Calculated properties

| compound | symmetry | system | experimental value | method | remark | result |
|---|---|---|---|---|---|---|
| Pb3Zn2Se2Te3 | Cm | - | - | MACE-MPA-0 (machine-learned potential) | - | formation energy -0.4 eV/atom |
| AgCuMn2O4 | #187 | - | - | DFT-PBEsol | not the ground state | density of states within about 0.2 eV of the Fermi level 0.482 states/eV per atom; spin polarisation near the Fermi level 84.07 %; elastic constant C11 80.75 GPa; elastic constant C12 173.8 GPa; elastic constant C13 127.2 GPa; elastic constant C33 386.2 GPa |
| BaSiSe3 | #12 | - | - | DFT-r2SCAN | doubtful | hole mass (harmonic mean over directions) 1.117 m_e |
| FePt2Hg | #123 | fixed FePt2Zn cell | - | DFT-PBEsol | - | density of states within about 0.2 eV of the Fermi level 0.533 states/eV per atom; mean Fermi velocity 5.301 10⁵ m/s; spin polarisation near the Fermi level -43.95 %; largest spin moment on one atom 2.834 μB |
| ZnAlBO4 | #82 | +1.6% biaxial strain parallel to (001) | - | DD-r2SCANH | - | theoretical smallest direct gap 8.130 eV |
| B2 PdCu | - | - | formation enthalpy = -25.3 kJ/mol | RPA@r2SCAN | - | formation energy -0.2 eV/atom |
| Ca2PI | #164 | - | - | DFT-HSE06 | - | theoretical band gap 2.1 eV |
| rock-salt ZnS | Fm-3m | - | ZnS (sphalerite, F-43m): band gap = 3.6 eV | DFT-r2SCAN | doubtful: the gap is so narrow that the bands may be crossed or inverted | theoretical smallest direct gap 2.781 eV |
| MoRh2Cu | #139 | - | - | optB86b-vdW | - | density of states within about 0.2 eV of the Fermi level 0.586 states/eV per atom; mean Fermi velocity 4.730 10⁵ m/s |
| In2TaAsO8 | #65 | - | - | SevenNet-l3i5 (machine-learned potential) | without LO-TO splitting | highest zone-center phonon frequency 782 cm-1 |
| BeMg3S4 | Cm | - | - | DFT-r2SCAN | - | mean electronic relative permittivity 4.048; long-wavelength refractive index (mean over directions) 2.012 |
| CaCu2Sn | #166 | - | - | DFT-r2SCAN | - | density 5.726 g/cm³; mean distance to the nearest neighbour 2.668 Å; lattice constant a 4.427 Å; lattice constant c 14.65 Å; mean distance from the Cu site to its 10 nearest neighbours 2.852 Å |
| HfScZn2 | #225 | - | - | DFT-PBEsol | - | density of states within about 0.2 eV of the Fermi level 0.910 states/eV per atom; mean Fermi velocity 2.513 10⁵ m/s; shear modulus (Hill average) 49.00 GPa; Young's modulus (Hill average) 127.0 GPa; elastic constant C11 134.1 GPa; elastic constant C12 88.59 GPa |
| ScLa2Y | #119 | - | - | HISS | - | volume 35 Å³/atom |
| BeGePAs | #24 | - | - | r2SCAN+D3(BJ) | doubtful: it includes the strain energy of another functional's geometry | formation energy -0.3 eV/atom |
| WO3 | #204 | - | - | DFT-r2SCAN | without LO-TO splitting | highest zone-center phonon frequency 1025 cm-1 |